First-principles data

## TiAl [P-6m2, hexagonal]
GGA-PBEsol results
length of lattice vector a: 2.849 Å
cell length c: 4.615 Å
density: 3.832 g/cm³
nearest-neighbor distance averaged over all atoms: 2.834 Å
measured: TiAl (γ, P4/mmm): density 3.7 g/cm³

## γ-MgAgSb
GGA-PBEsol results
length of lattice vector a: 6.471 Å
density: 6.224 g/cm³
nearest-neighbor distance averaged over all atoms: 2.802 Å

## AlB2-type TaB2 [P6/mmm, hexagonal]
GGA-PBEsol results
length of lattice vector a: 3.085 Å
cell length c: 3.286 Å
density: 12.42 g/cm³
nearest-neighbor distance averaged over all atoms: 1.995 Å
shortest bond length from B to its first coordination sphere: 1.781 Å
longest B bond length in the first coordination shell: 1.781 Å
measured: a = 3.08, c = 3.27 Å (AlB2 type), density 12.6 g/cm³ (298 K)

## zinc-blende BeSe, at 12 GPa
GGA-PBEsol results
length of lattice vector a: 4.930 Å
density: 4.878 g/cm³
nearest-neighbor distance averaged over all atoms: 2.135 Å
shortest bond length from Se to its first coordination sphere: 2.135 Å
longest Se bond length in the first coordination shell: 2.135 Å
relative change in volume ΔV/V_0: -11.22 %
measured: BeSe (sphalerite, F-43m) at ambient pressure: a = 5.139 Å (298 K), density 4.315 g/cm³

## AuIn2 [Fm-3m, cubic], at 4 GPa
GGA-PBEsol results
length of lattice vector a: 6.427 Å
density: 10.67 g/cm³
nearest-neighbor distance averaged over all atoms: 2.783 Å
shortest bond length from In to its first coordination sphere: 2.783 Å
longest In bond length in the first coordination shell: 2.783 Å
relative change in volume ΔV/V_0: -4.811 %
measured: AuIn2 (CaF2 type, Fm-3m) at ambient pressure: a = 6.517 Å; AuIn2 (Fm-3m) at ambient pressure: density 10.3 g/cm³

## B2 RuAl [Pm-3m, cubic]
r²SCAN results
length of lattice vector a: 2.983 Å
density: 8.013 g/cm³
nearest-neighbor distance averaged over all atoms: 2.583 Å
average bond length from Al to its 8 closest atoms: 2.583 Å
measured: a = 2.992 Å (diffraction), density 7.87 g/cm³ (CsCl type (B2), theoretical density)

## YGaN2 [P3m1, trigonal], -3% (0001) biaxial strain
GGA-PBEsol results
length of lattice vector a: 3.414 Å
cell length c: 5.626 Å
density: 5.458 g/cm³
nearest-neighbor distance averaged over all atoms: 2.009 Å
shortest bond length from Y to its first coordination sphere: 2.141 Å
longest Y bond length in the first coordination shell: 2.304 Å

## hexagonal LiO [P63/mmc]
GGA-PBEsol results
length of lattice vector a: 3.123 Å
cell length c: 7.568 Å
density: 2.383 g/cm³
nearest-neighbor distance averaged over all atoms: 1.787 Å
measured: a = 3.183, c = 7.726 Å (diffraction), density 2.36 g/cm³ (hexagonal)

## cubic double perovskite Ba2MgWO6
GGA-PBEsol results
length of lattice vector a: 8.072 Å
density: 7.311 g/cm³
nearest-neighbor distance averaged over all atoms: 2.135 Å
measured: a = 8.112 Å (diffraction)

## galena (PbS)
GGA-PBEsol results
length of lattice vector a: 5.903 Å
density: 7.725 g/cm³
nearest-neighbor distance averaged over all atoms: 2.952 Å
average bond length from Pb to its 6 closest atoms: 2.952 Å
measured: a = 5.936 Å (halite, 298 K), density 7.6 g/cm³ (galena)

## hexagonal close-packed Mg
GGA-PBEsol results
length of lattice vector a: 3.182 Å
cell length c: 5.139 Å
density: 1.792 g/cm³
nearest-neighbor distance averaged over all atoms: 3.159 Å
measured: a = 3.209, c = 5.21 Å (298 K), density 1.74 g/cm³ (hex)

## Au2S [Pn-3m, cubic], at 2 GPa
r²SCAN results
length of lattice vector a: 5.235 Å
density: 9.864 g/cm³
nearest-neighbor distance averaged over all atoms: 2.267 Å
shortest bond length from S to its first coordination sphere: 2.267 Å
longest S bond length in the first coordination shell: 2.267 Å
relative change in volume ΔV/V_0: -2.338 %
measured: Au2S (Cu2O type, Pn-3m) at ambient pressure: a = 5.02 Å (metastable compound); Au2S (cubic, Pn-3m) at ambient pressure: density 11 g/cm³ (298 K)

## PtS [P42/mmc], at 16 GPa
r²SCAN results
length of lattice vector a: 3.329 Å
cell length c: 6.118 Å
density: 11.13 g/cm³
nearest-neighbor distance averaged over all atoms: 2.261 Å
shortest bond length from Pt to its first coordination sphere: 2.261 Å
longest Pt bond length in the first coordination shell: 2.261 Å
measured: PtS (P42/mmc) at ambient pressure: density 10.04 g/cm³ (300 K); PtS (tetragonal, P42/mmc) at ambient pressure: a = 3.48, c = 6.11 Å (X-ray diffraction)

## zinc-blende CdSe [F-43m, cubic], at 3 GPa
GGA-PBEsol results
length of lattice vector a: 5.988 Å
density: 5.920 g/cm³
nearest-neighbor distance averaged over all atoms: 2.593 Å
shortest bond length from Se to its first coordination sphere: 2.593 Å
longest Se bond length in the first coordination shell: 2.593 Å
relative change in volume ΔV/V_0: -4.939 %
measured: CdSe (sphalerite, F-43m) at ambient pressure: density 5.57 g/cm³; CdSe (zinc blende, F-43m) at ambient pressure: a = 6.077 Å

## ScAlN2 [R-3m, rhombohedral]
GGA-PBEsol results
length of lattice vector a: 3.032 Å
cell length c: 14.68 Å
density: 4.261 g/cm³
nearest-neighbor distance averaged over all atoms: 2.111 Å
shortest bond length from Sc to its first coordination sphere: 2.189 Å
longest Sc bond length in the first coordination shell: 2.189 Å

## Ge3Si [P-4m2, tetragonal], [001] axis strained uniaxially by +4.5%
r²SCAN results
length of lattice vector a: 3.925 Å
cell length c: 5.857 Å
density: 4.527 g/cm³
nearest-neighbor distance averaged over all atoms: 2.439 Å
shortest bond length from Si to its first coordination sphere: 2.429 Å
longest Si bond length in the first coordination shell: 2.429 Å

## SnSiO4 [I-4], -3.6% uniaxial strain along [001]
r²SCAN results
length of lattice vector a: 5.321 Å
cell length c: 7.499 Å
density: 3.297 g/cm³
nearest-neighbor distance averaged over all atoms: 1.677 Å
shortest bond length from Si to its first coordination sphere: 1.625 Å
longest Si bond length in the first coordination shell: 1.625 Å

## Fe2P-type Pd2Si
GGA-PBEsol results
length of lattice vector a: 6.483 Å
cell length c: 3.432 Å
density: 9.607 g/cm³
nearest-neighbor distance averaged over all atoms: 2.460 Å
measured: a = 6.493 Å (Fe2P type), density 9.589 g/cm³ (Fe2P type, X-ray density)

## KYS2 [R-3m, rhombohedral]
GGA-PBEsol results
length of lattice vector a: 3.995 Å
cell length c: 21.76 Å
density: 3.183 g/cm³
nearest-neighbor distance averaged over all atoms: 2.842 Å
measured: a = 4.022, c = 21.884 Å (293 K, diffraction)

## SrGaSiH [P3m1, trigonal]
GGA-PBEsol results
length of lattice vector a: 4.150 Å
cell length c: 4.851 Å
density: 4.279 g/cm³
average bond length from Si to its 3 closest atoms: 2.447 Å
measured: a = 4.188, c = 5.003 Å (diffraction)

## AlSb, at 1 GPa
GGA-PBEsol results
length of lattice vector a: 6.119 Å
density: 4.312 g/cm³
nearest-neighbor distance averaged over all atoms: 2.650 Å
shortest bond length from Al to its first coordination sphere: 2.650 Å
longest Al bond length in the first coordination shell: 2.650 Å
relative change in volume ΔV/V_0: -1.756 %
measured: AlSb (F-43m) at ambient pressure: density 4.28 g/cm³; AlSb (zinc blende, F-43m) at ambient pressure: a = 6.1 Å

## HfZrTiN3 [I4mm]
GGA-PBEsol results
length of lattice vector a: 3.141 Å
cell length c: 13.33 Å
density: 9.076 g/cm³
nearest-neighbor distance averaged over all atoms: 2.170 Å

## antifluorite Li2S [Fm-3m], at 10 GPa
GGA-PBEsol results
length of lattice vector a: 5.342 Å
density: 2.002 g/cm³
nearest-neighbor distance averaged over all atoms: 2.313 Å
shortest bond length from Li to its first coordination sphere: 2.313 Å
longest Li bond length in the first coordination shell: 2.313 Å
relative change in volume ΔV/V_0: -15.71 %
measured: Li2S (fluorite, Fm-3m) at ambient pressure: a = 5.719 Å, density 1.63 g/cm³ (X-ray)

## D022 TaGa3, +2.4% (001) biaxial strain
GGA-PBEsol results
length of lattice vector a: 3.867 Å
cell length c: 8.529 Å
density: 10.16 g/cm³
nearest-neighbor distance averaged over all atoms: 2.734 Å
shortest bond length from Ta to its first coordination sphere: 2.734 Å
longest Ta bond length in the first coordination shell: 2.878 Å
measured: unstrained TaGa3 (I4/mmm): a = 3.79, c = 8.94 Å (diffraction)